Computed values

Within scalar-relativistic CCSD(T), the Mg–Pb pair (neutral atoms, isolated) (lowest state found, E(AB) − E(A) − E(B)) (remark: not checked against measurements; lacks spin-orbit coupling, which matters here) is found to have an interaction energy ΔE_int at 1.6 Å of 12.48 eV, an interaction energy ΔE_int at 1.8 Å of 5.855 eV, an interaction energy ΔE_int at 2 Å of 2.411 eV, an interaction energy ΔE_int at 2.2 Å of 0.630 eV, an interaction energy ΔE_int at 2.4 Å of -0.234 eV and an interaction energy ΔE_int at 2.6 Å of -0.593 eV.
Within DFT-PBEsol, randomly placed Ti vacancies in TiSi2 (Cmcm) (12.1 per 100 lattice sites, or 36% of the Ti sites) (remark: a cell changed shape, which a film might not allow) is found to have a root-mean-square displacement of atoms from their ideal lattice positions of 0.20 Å and a largest principal strain against the perfect crystal at equal volume (in any cell, uncertain by up to 2 points) of 3.1 %.
Sn(HPO4)(OH)4(H2O)²⁻ (aq) (octahedral, singlet, ligand bound by 1 phosphoryl O, protonated at phosphoryl O; ligand, in any protonation state: phosphate) was studied in ωB97M-V/SMD//B3LYP-D4 with no outer waters, where its Sn partial atomic charge (IAO) equals 1.93 e, its IAO fragment charge of the HPO4 ligand equals -1.63 e, its mean q_IAO per OH ligand equals -0.59 e, its net charge of the inner-sphere water molecule in the intrinsic atomic orbital basis equals 0.06 e and its charge of the most positive hydrogen atom in the intrinsic atomic orbital basis equals 0.421 e.
CoZn13 (C2/m, No. 12) was studied in rev-vdW-DF2, where its atomic volume equals 14.3 Å³/atom. When CoZn13 (C2/m) is measured, the volume is 14.32 Å³/atom (diffraction).
Within PBEsol on HSE06 geometries, the complex formed by an O monovacancy and a Sn dopant on a Si site in α-quartz SiO2 (P3_221, No. 154) (charge +1, spin 1/2, about C1 symmetry, nucleus: O with 1 Si at 1.60 Å and 1 Sn at 1.95 Å, 1.95 Å from the atom with the most spin) (remark: this charge is never the stable one) is found to have a ¹⁷O Fermi contact term of -18.5 MHz, a ¹⁷O anisotropic HFCC A_aniso (A∥ = A_iso + 2A_aniso) of -22.5 MHz, a ¹⁷O NQCC of -5.16 MHz and a spin-up minus spin-down electron count in the atom's Voronoi cell of 0.133 electrons.
A Zn dopant on a Si site in 4H-SiC (4H polytype, charge +1, spin 3/2, on the hexagonal site of Si, about C3v symmetry, nucleus: Si with 4 C at 1.87 to 1.89 Å, 1.87 Å from the atom with the most spin, mean of 6 alike) was studied in DFT-HSE06 (remark: the isotropic part lacks core polarization), where its isotropic hyperfine constant a(²⁹Si) equals 8.41 MHz and its ²⁹Si anisotropic hyperfine parameter b (with A∥ = a + 2b) equals -0.58 MHz.
polar orthorhombic (Pca21) ZrO2 with Sc on 6.25% of the cation sites and compensating vacancies on 1.56% of the O sites (film constrained in plane to the (111) net of the polar phase, biaxially strained by +2%, own lowest-energy orientation, alloy modeled by one Zr30Sc2O63 SQS) was studied in DFT-r2SCAN (remark: not checked against measurements), where its shortest pseudocubic lattice parameter equals 5.107 Å, its intermediate pseudocubic lattice parameter equals 5.142 Å and its maximum pseudocubic lattice parameter equals 5.320 Å.
a 3C-SiC crystal (F-43m) with 1.8×10²¹ phosphorus atoms per cubic centimeter incorporated on 3.7% of its silicon sites (periodically doped with neutral impurities, r2SCAN cell parameters from before doping, excluding SOC) was studied in LAK on r²SCAN geometries (remark: the same calculation in HSE06 missed its lab check), where its calculated doped-minus-undoped band gap difference using the host-like band edges equals -0.066 eV.
N on O's site in amorphous In-Zn oxide (In:Zn = 5:1) (at an O site originally bonded to Zn at 1.86 Å, Zn at 1.98 Å, In at 2.04 Å) was studied in DFT-HSE06 (remark: a learned potential made the glass; not checked against measurements, and a related check on crystals missed; a single hole may be bound too weakly; one site in one model), where its correlation energy U including structural relaxation equals 0.76 eV.
Within r²SCAN-D4//ωB97X-D3(BJ), the gas-phase dissociative ionization e⁻ + EtCpH → EtCp + H⁺ + 2 e⁻ (parent molecule: 1-ethylcyclopentadiene) is found to have an Eth (thermochemical, 0 K) of 16.81 eV.
CHCHCCHCH* → CHCHC* + C2H2* over Ni-terminated δ-Ni2Si (100) (b < a < c) was studied in r²SCAN+rVV10//rev-vdW-DF2 (remark: not checked against measurements), where its reaction energy E_rxn, non-interacting separate adsorbates equals 0.32 eV.
A suspended (112)-oriented film, 0.66 nm in thickness, of NbP (I4_1md, No. 109) (6 atomic layers thick, inequivalent surfaces, Nb termination on top, current in the [11-1] direction at 300 K) was studied in DFT-r2SCAN (remark: not checked against measurements; magnetic here, unlike the bulk, perhaps spuriously; functionals differ widely on its moments), where its Sharvin conductance per width GSh/W at a Fermi-level offset of -0.2 eV equals 1.43 G₀/nm, its Sharvin conductance per width GSh/W at a Fermi-level offset of -0.1 eV equals 1.81 G₀/nm, its Sharvin conductance per width GSh/W at a Fermi-level offset of +0.1 eV equals 1.10 G₀/nm and its Sharvin conductance per width GSh/W at a Fermi-level offset of +0.2 eV equals 2.37 G₀/nm.